Calculated properties

Zr6TiGeO16 [C2]; DFT (PBE); V/N 11.3 Å³ per atom
SnSi2CGe2 [Cm]; r2SCAN meta-GGA; V/N 18.9 Å³ per atom
Ru2Ir2Cu3Al7 [P4mm], -2.4% biaxial strain in the (100) plane; DFT (PBE); V/N 13.2 Å³ per atom
monoclinic ordered ZnS0.75Se0.25 [Pm], +1.5% uniaxial strain along [001]; DFT-LDA; V/N 19.4 Å³ per atom
tetragonal ordered Hf0.25Zr0.75O2 [P-4m2], +3.6% uniaxial strain along [001]; DFT (PBE); V/N 11.8 Å³ per atom
tetragonal NaBiTi2O6 [P4mm]; DFT (PBE); V/N 13.3 Å³ per atom
rhombohedral SrZr3O6 [R32]; DFT (PBEsol); V/N 13.0 Å³ per atom
trigonal Tl2BiAsSnS6 [P3]; DFT-LDA; V/N 25.0 Å³ per atom
hexagonal WMoP2I2 [P-6m2]; rev-vdW-DF2; V/N 20.3 Å³ per atom
monoclinic Pb6SSe2Te3 [C2], +0.8% biaxial strain in the (100) plane; GFN1-xTB (tight binding); V/N 27.6 Å³ per atom
rhombohedral Pd3PtAl3Ge [R3], +1.6% biaxial strain in the (0001) plane; DFT (PBE); V/N 15.3 Å³ per atom
M'-type YTaO4, -2.25% biaxial strain in the (001) plane; DFT (PBE); V/N 12.2 Å³ per atom; vs lab value: unstrained YTaO4 (P2/c): volume 12.21 Å³/atom (diffraction)
orthorhombic LuVIn [Fmm2]; MACE-MPA-0 (machine-learned potential); V/N 21.5 Å³ per atom
trigonal ordered Sn0.875Si0.125 [P3m1]; GFN1-xTB (tight binding); V/N 32.6 Å³ per atom
rhombohedral Sr3Mn2O8 [R-3m]; DFT (PBEsol); V/N 13.5 Å³ per atom
PbCaSn2O6 [P4/mmm]; SevenNet-l3i5 (machine-learned potential); V/N 13.7 Å³ per atom
hexagonal La4TiCAs4 [P-6m2], at 4 GPa; DFT (PBEsol); V/N 29.1 Å³ per atom
tetragonal CoCu2Sn [P4mm]; DFT (PBEsol); V/N 13.4 Å³ per atom
rock-salt SnP [Fm-3m]; PET-OMat-S (machine-learned potential); V/N 21.9 Å³ per atom
Cu3Au-type NbIr3; PET-OMat-S (machine-learned potential); V/N 15.2 Å³ per atom; vs lab value: volume 14.75 Å³/atom (diffraction)
α-Ta; PBE+D3(BJ)-ATM+SOC; V/N 17.9 Å³ per atom; vs lab value: volume 18.06 Å³/atom (diffraction)
monoclinic ordered Sc0.875In0.125N [C2/m], +2.25% uniaxial strain along [010]; DFT (PBE); V/N 11.9 Å³ per atom
NiPd [R-3m]; DFT (PBE); V/N 13.4 Å³ per atom
trigonal PtZnSn2 [P-3m1]; PET-OMAD-S (machine-learned potential); V/N 20.8 Å³ per atom